First-principles data

crystal  space group  case  theory  remark  result  measured
NbMnP (niobium manganese phosphide)  Pnma, No. 62  -  CHGNet 0.3.0 (machine-learned potential)  -  volume 13 Å³ per atom  -
Tl6TaNbSe8  P-43m  -  PBE  -  energy of mixing from Tl3NbSe4 and Tl3TaSe4 in the I-43m structure 0.040 meV/atom  -
NbO (niobium oxide)  Pm3̄m, No. 221  (110) slab, thickness t = 16.8 Å  PBEsol  -  mean distance to the nearest neighbour 2.072 Å; distance between the film's outermost nuclei 14.88 Å; shortest distance between two atoms 2.021 Å  -
rock-salt HfN  -  -  PBE  -  volume 12 Å³ per atom  volume = 11.53 Å³/atom (diffraction)
Co₂HfSi₂ (cobalt hafnium silicide)  I4/mmm, No. 139  neutral Si monovacancy (V_Si), biaxially strained by -1.5% in the (001) plane (ordered-cell indices), supercell of 25 atoms  PBE  -  density of states within about 0.4 eV of the Fermi level 0.708 states/eV per atom  -
CoCu2  P-3m1  (0001) surface, 19.0 Å film  PBE  -  work function 4.9 eV  -
ordered Zr₀.₅Ti₀.₅WN(010) surface  Amm2, No. 38  thickness t = 3.5 Å  PBE  -  mean distance to the nearest neighbour 2.051 Å; distance between the film's outermost nuclei 2.594 Å; shortest distance between two atoms 2.003 Å  -
SnSSe  P3m1, No. 156  two-dimensional (2D) nanosheet, 1 ML  revTPSS  doubtful  electron affinity 5.1 eV  -
PbHgSTe(112̄0) surface  R3m, No. 160  thickness t = 4.8 Å  PET-MAD-S 1.6 (machine-learned potential)  -  surface energy 0.2 J/m²  -
GaSe  P-6m2  sheet, 2 layers  HSE06@PBE  -  theoretical band gap 2.2 eV  GaSe (P-6m2): optical gap = 2.4 eV (film, 2 layers, photoluminescence)
Si4C3Sn  P3m1  -  GFN1-xTB (tight binding)  -  volume 14 Å³ per atom  -
ordered Mg₀.₂₅Cd₀.₇₅S  Amm2, No. 38  -  PBE  -  lattice constant a 4.157 Å; lattice constant b 8.305 Å; lattice constant c 11.73 Å  -
PtBi₂ intermetallic  I4/mmm, No. 139  (100) slab, thickness t = 5.1 Å  PBEsol  -  theoretical band gap 0.0 eV  bulk PtBi2 (β, Pa-3): band gap = 0 eV (a metal, no gap)
LiF  Fm-3m  (110) surface, 7.2 Å film  HSE06@PBE  -  electron affinity 0.9 eV  LiF (Fm-3m): electron affinity = 1 eV (nanostructure, 15 nm nanocrystalline film on Si(001), not epitaxial, (e)
NiSbS  P213  (001) surface, 6.0 Å film  r2SCAN  -  density of states within about 0.2 eV of the Fermi level 0.669 states/eV per atom  -
fluorite-type CoSi2  Fm-3m  neutral Co-on-Si antisite, 24-atom cell  BLYP  -  density of states within about 0.4 eV of the Fermi level 0.411 states/eV per atom; spin polarisation near the Fermi level -0.61 %; net spin moment of the cell 0.485 μB; largest spin moment on one atom 0.400 μB  -
Co₃NiSi₈ (cobalt nickel silicide)  Cmmm, No. 65  neutral Si monovacancy (V_Si) (next to 2 Co and 2 Ni), calculated in a cell of 24 atoms  PBEsol  -  mean outward shift of the defect site's first shell of neighbours 0.010 Å; largest shift of a host atom 0.037 Å  -
Al3Nb3N8  Pm  -  PBE  -  mean electron mass 1.06 electron masses  -
InBi₂SbTeSe₅  Cm, No. 8  -  PET-OMat-S+D3(BJ) (machine-learned potential)  -  bulk modulus 34 GPa  -
diamond-cubic Ge  Fd-3m  P substituting for Ge, 1 in 32  GFN1-xTB (tight binding)  -  density of states within about 0.4 eV of the Fermi level 0.140 states/eV per atom  -
Ru₃LaSiSb(112̄0) surface  P6̄m2, No. 187  thickness t = 11.5 Å  PBEsol  -  mean distance to the nearest neighbour 2.583 Å; distance between the film's outermost nuclei 10.66 Å; shortest distance between two atoms 2.379 Å  -
ordered Zn₀.₅Cd₀.₅O  P4/mmm, No. 123  -  r2SCAN  doubtful: so small a gap may close between the k-points  theoretical band gap 0.0 eV  -
InGaAlAs₃ (indium gallium aluminum arsenide)  P3m1, No. 156  (112̄0) slab, thickness t = 8.2 Å  MS2  -  electron affinity 4.0 eV  -
CoCu intermetallic  P6₃/mmc, No. 194  -  PET-OMat-S (machine-learned potential)  -  shear modulus (Hill average) 67.98 GPa; Young's modulus (Hill average) 180.0 GPa; elastic constant C11 288.4 GPa; elastic constant C12 155.7 GPa; elastic constant C13 90.08 GPa; elastic constant C33 290.5 GPa  -